DFT results

Within PBEsol, WIr2Ni (I4/mmm) (remark: without LO-TO splitting) is found to have a top optical phonon of 228 cm⁻¹.
Sc2ZnGeO6 (R-3) was studied in r2SCAN (remark: without LO-TO splitting), where its top optical phonon equals 706 cm⁻¹.
Within PBEsol, Li2Ba2BiAs (P-6m2) (remark: without LO-TO splitting) is found to have a top optical phonon of 363 cm⁻¹.
monoclinic indium niobate was studied in PBEsol (remark: without LO-TO splitting), where its top optical phonon equals 789 cm⁻¹. As measured, InNbO4 (P2/c) has a highest zone-centre phonon of 817 cm⁻¹ (powder, Raman spectroscopy).
Within r2SCAN, EuLaPd2Sb2 (P-3m1) (remark: without LO-TO splitting) is found to have a top optical phonon of 192 cm⁻¹.
Hf3ZrC (Pm-3m) was studied in PBEsol (remark: without LO-TO splitting), where its top optical phonon equals 514 cm⁻¹.
Within PBEsol, Ba2Ag2SeTeF2 (P4mm) (biaxially strained by +1.5% in the (100) plane) (remark: without LO-TO splitting) is found to have a top optical phonon of 246 cm⁻¹.
Ti6O (P-31m) (biaxially strained by +2% in the (11-20) plane) was studied in r2SCAN (remark: without LO-TO splitting), where its top optical phonon equals 501 cm⁻¹.
Within PBEsol, ScTa2Al4 (I4/mmm) (remark: without LO-TO splitting) is found to have a top optical phonon of 414 cm⁻¹.
AgAuO2 (Pmmm) was studied in MACE-MPA-0 (machine-learned potential) (remark: without LO-TO splitting), where its top optical phonon equals 515 cm⁻¹.
Within optB86b-vdW, HfPtGa (P63/mmc) (remark: without LO-TO splitting) is found to have a top optical phonon of 222 cm⁻¹.
Within r2SCAN+D3(BJ), Sb4Se3 (Pnma) (P = 1.5 GPa) (remark: without LO-TO splitting) is found to have a top optical phonon of 221 cm⁻¹.
Tl2Ga2STe3 (P3m1) was studied in LDA (remark: without LO-TO splitting), where its top optical phonon equals 280 cm⁻¹.
TiWSi2 (Pmn2_1) was studied in SevenNet-0 (machine-learned potential) (remark: without LO-TO splitting), where its top optical phonon equals 382 cm⁻¹.
TiCuAl2 (P4/mmm) was studied in EAM (force field) (remark: doubtful: it relaxed to a cell whose proportions differ from the given one's by over 8%; without LO-TO splitting), where its top optical phonon equals 301 cm⁻¹.
Within GFN1-xTB (tight binding), Sn7Ge4Si (P3m1) (remark: without LO-TO splitting) is found to have a top optical phonon of 266 cm⁻¹.
zirconium diselenide (ZrSe2) (R-3m) was studied in optB88-vdW (remark: without LO-TO splitting), where its top optical phonon equals 239 cm⁻¹.
Within PBEsol, PbLa2SnO6 (R3) (remark: without LO-TO splitting) is found to have a top optical phonon of 554 cm⁻¹.
β-cristobalite-type germania (I-42d) (biaxially strained by +2% in the (001) plane) was studied in r2SCAN (remark: without LO-TO splitting), where its top optical phonon equals 934 cm⁻¹. In experiments on unstrained GeO2 (rutile, P42/mnm), the highest zone-centre phonon is 870 cm⁻¹ (single crystal, B2g, Raman).
Within PBEsol, Zn4As2IBr (I-4) (biaxially strained by +1.6% in the (100) plane) (remark: without LO-TO splitting) is found to have a top optical phonon of 291 cm⁻¹.
copper(I) cyanide (CuCN) (R3m) (keeping the AgCN lattice) was studied in rVV10 (remark: without LO-TO splitting), where its top optical phonon equals 1999 cm⁻¹.
Ge2SSe (I4_1/amd) (P = 2 GPa) was studied in PET-MAD-S 1.6 (machine-learned potential) (remark: without LO-TO splitting), where its top optical phonon equals 186 cm⁻¹.
InGa2AlAs4 (Pmm2) (biaxially strained by -1.6% in the (001) plane) was studied in PBEsol (remark: without LO-TO splitting), where its top optical phonon equals 375 cm⁻¹.
Within MACE-MPA-0 (machine-learned potential), Pd2Si (P4/nmm) (remark: without LO-TO splitting) is found to have a top optical phonon of 431 cm⁻¹.